First-principles data

Compound & Symmetry & System & Theory & Remark & Work function [eV] & experiment \\
\hline
AuCuSn2 & Pnnm & (010) surface, 14.4 Å film & LDA & - & 4.56 & - \\
LaGa2(10-11) & P6/mmm & film thickness 5.7 Å & PBE & - & 2.61 & - \\
β-cobalt(001) & - & film thickness 3.5 Å & PBEsol & - & 4.76 & Co (fcc, Fm-3m): work function 5 eV \\
BaIn4(100) & I4/mmm & film thickness 4.9 Å & r2SCAN & - & 3.79 & - \\
Ti2VCN2(010) & Immm & film thickness 8.3 Å & PBEsol & - & 3.42 & - \\
PtAgCu2(110) & Pmm2 & film thickness 8.8 Å & LDA & - & 5.29 & - \\
Rh3Te4(001) & C2/m & film thickness 17.8 Å & PBEsol & - & 4.78 & - \\
LaTiSi2(100) & Pmn21 & film thickness 9.3 Å & PBE & - & 2.88 & - \\
NbSSe & - & 2D sheet & PBE & doubtful & 4.77 & - \\
TiCrC2(11-20) & R-3m & film thickness 7.3 Å & PBEsol & - & 4.44 & - \\
tantalum nitride & - & (10-10) thin film, approximately 8 Å thick, with Nb on the outermost Ta sites & PBEsol & - & 4.10 & - \\
1T-CrTe2 & P-3m1 & sheet, 2 layers & r2SCAN+rVV10 & - & 5.44 & - \\
bcc Fe & Im-3m & (001) surface, 14.2 Å film & RPBE & - & 3.19 & work function 4.67 eV ((001) face) \\
alpha-lanthanum dicarbide(001) & - & film thickness 13.1 Å & LDA & - & 4.30 & - \\
CrZnTe2(11-20) & R-3m & film thickness 5.9 Å & PBEsol & not the ground state & 4.39 & - \\
ZrTa2C3(10-10) & P-3m1 & film thickness 11.0 Å & vdW-DF-cx & - & 4.18 & - \\
ordered NiGe0.5Si0.5(110) & Pmm2 & film thickness 4.6 Å & r2SCAN & - & 4.85 & - \\
L12 TaCo3(111) & Pm-3m & film thickness 6.2 Å & WC & - & 4.72 & - \\
TiW(010) & Cmmm & film thickness 6.8 Å & PBE & - & 4.66 & - \\
CdSnGe2Te2 & R3m & 2D sheet, 1L & PBE+D3(BJ) & doubtful & 5.45 & - \\
VReSi4 & - & (100) thin film, ~8 Å slab cut parallel to {001} of the tetragonal parent structure, with Ge occupying the outermost Si sites & PBE & - & 4.42 & - \\
CoRu & - & (001) thin film, with a thickness of about 12 Å & r2SCAN & doubtful & 5.03 & - \\
ordered Ta0.5Nb0.5WS4 & - & neutral W vacancy (V_W) in a sheet, 36-atom host supercell & rev-vdW-DF2 & - & 6.00 & - \\
TiWTe8(100) & P422 & film thickness 12.9 Å & PBE & - & 4.77 & - \\